Computed values

GGA-PBEsol predicts that monoclinic CoGe (C2/m, no. 12) (compare: structure) has a GGA-PBEsol atomic volume of 12.83 Å^3/atom and an E_form at the PBEsol level of -0.291 eV atom⁻¹. r²SCAN predicts that Mn2RuGe5 (P-4n2, no. 118) has a maximum atomic magnetic moment μ_max of 3.17 μB, a saturation magnetization of 0.07 T, an absolute DOS spin polarization at EF of 8 % and an energy of the lowest non-ferromagnetic order relative to the ferromagnetic state of -171 meV per magnetic atom. r²SCAN predicts that Mg2Ir5B2As (110) (P4/mbm, no. 127) (a different cut) has a surface energy γ of 1.51 J m-2. r²SCAN predicts that LaGdO2 (I41/amd) has an atomic volume of 15.8 Å^3/atom. r²SCAN predicts that BiScO3 (R3c) has an E_f of -2.55 eV atom⁻¹. HSE predicts that SrLaCuS3 (Pnma, no. 62) has a computed VBM–CBM gap of 2.39 eV. As measured, SrLaCuS3 (alloy, Pnma) has a band gap of 1.86 eV (diffuse reflectance). r²SCAN predicts that La2AgN (110) (Cmcm, no. 63) (remark: perhaps lowered by a distortion) has a surface energy γ of 0.83 J m-2. r²SCAN gives SrPt3Cu2 (P6/mmm) (remark: −3.02 eV and −2.85 eV on other faces) a DFT-r2SCAN adsorption energy of atomic sulfur of -2.29 eV. r²SCAN gives a neutral O monovacancy (V_O) in Ho2HgO4 (C2/m, no. 12) (O-rich conditions) a formation energy E_f of 2.53 eV. r²SCAN gives NiGaGe (F-43m) a density ρ of 7.50 g/cm^3, a formation energy ΔEcp relative to the most competing phases of 28 meV per atom, a cohesion energy of 4.05 eV atom⁻¹ and a DOS(EF) of 0.33 per eV per atom. a fit to the RPA's screening (on r²SCAN's bands) gives orthorhombic-I ZrO2 (Pbca) a reciprocal screening length of 1.47 Å⁻¹. r²SCAN+U+rVV10 predicts that CuMnVO4 (Cmcm, no. 63) has a bulk modulus K of 128 GPa.